Li₄Sm₃YSe₈ in R3̄m by r2SCAN -> average volume per atom 24.0 Å³/atom
Cu₈Zn₂Ga in C2/m by r2SCAN -> average volume per atom 12.1 Å³/atom
Tl₂VCl₅ in P4/mmm by r2SCAN+U+rVV10 -> average volume per atom 28.1 Å³/atom
Sc6P2Te3S in C2/m by r2SCAN -> average volume per atom 21.7 Å³/atom
OsO2Br2 in I4/mmm by r2SCAN+rVV10 -> average volume per atom 20.6 Å³/atom
TlCa₂AcTe₄ in P2/m by r2SCAN+rVV10 -> average volume per atom 35.4 Å³/atom
HgSb₂Se₂Cl₂ in C2/m by r2SCAN+rVV10 -> average volume per atom 27.9 Å³/atom
ScZr₂ in C2/m by r2SCAN -> average volume per atom 23.7 Å³/atom
Zr₃CoIr₂Ga₂Al in Amm2 by r2SCAN -> average volume per atom 16.6 Å³/atom
SrLa2ThN4 in Fmm2 by r2SCAN -> average volume per atom 18.5 Å³/atom
Ag₇InF₁₂ in R3̄ by r2SCAN -> average volume per atom 15.1 Å³/atom
C₄H₁₆ClN₈NpO₆ in C2/c by r2SCAN+rVV10 -> average volume per atom 9.6 Å³/atom; vs experiment: volume = 10.12 Å³/atom (diffraction)
wurtzite CuH by r2SCAN -> average volume per atom 7.9 Å³/atom; vs experiment: volume = 8.36 Å³/atom (diffraction)
SrYRh₂In₄ in Amm2 by r2SCAN -> average volume per atom 22.6 Å³/atom
Ba3ZnFe2O9 in P-3m1 by r2SCAN+U -> average volume per atom 12.6 Å³/atom
Tl₂SrV₃F₁₂ in C2/m by r2SCAN+U -> average volume per atom 15.6 Å³/atom